GGA-PBEsol predicts that a substitutional Na impurity at the Li site (next to 5 Li and 4 N) in Li₁₆Nb₂N₈O (#148) (1 out of 16) (remark: doubtful: it includes the strain energy of another functional's geometry) has a substitutional energy of 1.41 eV.
vdW-DF-cx predicts that a (010) slab of Ba₃Al₂Si₂ (#71) (t_film = 12.8 Å) has a mean density of states in a window of roughly ±0.2 eV centred on EF of 0.592 states/eV per atom.
PET-OMAD-S (machine-learned potential) gives a neutral C vacancy (site 4 of 5) in SnSi₄C₅ (#160) (30-atom supercell, elemental reference states) an E_f of -0.74 eV.
MACE-MPA-0 (machine-learned potential) predicts that ε-Cu₃Sn (#59) has a cell volume per atom of 14.4 Å3/atom. When it is measured, the volume is 14.05 Å³/atom (diffraction).
GGA-PBEsol predicts that a (11-20) slab of NiAs-type nickel bismuthide (t_film = 6.2 Å) has a mean density of states in a window of roughly ±0.4 eV centred on EF of 0.784 states/eV per atom.
PET-OMAD-S (machine-learned potential) gives a (100) slab of GaAl₅ (#12) (t_film = 12.0 Å) a surface formation energy of 1.06 J/m^2.
r²SCAN gives a sheet of NbW2S6 an a-axis length of 3.250 angstrom, a lattice parameter b of 16.91 angstrom and a distance between the outermost atomic planes of 3.116 angstrom.
GGA-PBEsol predicts that a neutral H vacancy in Sr2H2ClBr (P4mm) (24-atom cell) has a total spin magnetic moment of the cell of 1 Bohr magnetons and a maximum spin magnetic moment on a single atom of 0.041 Bohr magnetons.